crystal & space group & system & theory & remark & result & measured \\
\hline
defect stannite cadmium indium telluride & - & - & TM & - & cell volume per atom 34.7 Å3/atom & CdIn2Te4 (I-4): volume 34.10 Å³/atom (diffraction) \\
B2 CoGa & Pm-3m & - & MACE-MPA-0 (machine-learned potential) & - & cell volume per atom 12.0 Å3/atom & volume 11.98 Å³/atom (diffraction) \\
HfMoS2Te2 & P-6m2 & - & vdW-DF2 & - & lowest Γ-point phonon frequency excluding acoustic modes (imaginary reported as negative) 16.88 cm-1 & - \\
Sc2ZnO4 & R3m & - & GGA-PBEsol & - & second-order elastic constant C13 97.52 GPa; second-order elastic constant C33 234.4 GPa; second-order elastic constant C44 54.38 GPa; Poisson's ratio (Hill) 0.341; vL (polycrystal) 7.458 km/s; polycrystalline transverse sound velocity 3.666 km/s & - \\
InGaBP3 & P63mc & - & r2SCAN meta-GGA & - & cell volume per atom 19.0 Å3/atom & - \\
Ag2CuRu & I-4m2 & - & PET-OMat-S (machine-learned potential) & - & VRH shear modulus G 32.52 GPa; VRH Young's modulus 90.06 GPa; Poisson's ratio (Hill) 0.385; vL (polycrystal) 4.121 km/s; polycrystalline transverse sound velocity 1.783 km/s; ΘD (elastic) 240.8 K & - \\
SrSWO6 & P3 & - & r2SCAN meta-GGA & without LO-TO splitting & highest-frequency Γ mode without LO–TO splitting 1010 cm-1 & - \\
HgZn3STe3 & P3m1 & - & GAM & - & cell volume per atom 30.6 Å3/atom & - \\
Cs2TeCl2Br4 & I4/mmm & - & rMGGAC & - & reciprocal of the direction-averaged inverse hole effective mass 1.354 m0 & - \\
NbRu3 & I4/mmm & - & HSE06 hybrid DFT & doubtful: it includes the strain energy of another functional's geometry & ΔEf -0.12 eV/atom & - \\
CoPt3 & R-3m & - & DFT-LDA & doubtful: it includes the strain energy of another functional's geometry & ΔEf 0.00 eV/atom & - \\
Al3Ru2 & P-3m1 & same cell size and shape as Al3Ni2 & HSE06 hybrid DFT & - & lowest Γ-point phonon frequency excluding acoustic modes (imaginary reported as negative) 172.3 cm-1 & - \\
Na3ScP2O8 & C2/m & - & r2SCAN meta-GGA & - & reciprocal of the direction-averaged inverse hole effective mass 2.985 m0 & - \\
Cr5NiPt2N2 & I4/mmm & - & GGA-PBEsol & doubtful & ΔEf -0.35 eV/atom & - \\
La2Ag6AlGa3 & P-6m2 & - & PET-OMat-S (machine-learned potential) & - & second-order elastic constant C44 32.33 GPa; Poisson's ratio (Hill) 0.333; vL (polycrystal) 3.705 km/s; polycrystalline transverse sound velocity 1.856 km/s; ΘD (elastic) 225.4 K & - \\
CdPbSeTe & P3m1 & - & PET-OMat-S+D3(BJ) (machine-learned potential) & - & cell volume per atom 33.3 Å3/atom & - \\
RbLaPbF6 & P3 & same cell size and shape as CsLaPbF6 & TASK & - & calculated direct band gap 6.951 eV & - \\
Ba3PtO4 & I4/mmm & +1% isotropic strain within the (001) plane & GGA-PBEsol & without LO-TO splitting & highest-frequency Γ mode without LO–TO splitting 601 cm-1 & - \\
CsScSeTe & R3m & same cell size and shape as CsYSeTe & HSE06 hybrid DFT & - & calculated bandgap energy 2.11 eV & - \\
titanium orthosilicate (TiSiO4) & I-4m2 & - & r2SCAN meta-GGA & - & cell volume per atom 20.5 Å3/atom & - \\
SrRuRhP2 & I-4m2 & - & GGA-PBEsol & - & cell volume per atom 17.9 Å3/atom & - \\
PtSeTe & P-3m1 & uniaxial strain ∥ [1-100]: -0.75% & r²SCAN+D3(BJ) & - & mean strain normal to the load axis 0.327 % & - \\
Pd4CuIn3 & P4/mmm & - & MS1 & - & density of electronic states g(E) within roughly 0.2 eV on either side of the Fermi level 0.346 states/eV per atom & - \\
LiZn2AlO4 & I-42m & - & r²SCAN+D3(BJ)-ATM & - & ⟨ε∞⟩ 3.309; directionally averaged long-wavelength refractive index 1.819; ne − no -0.001 & - \\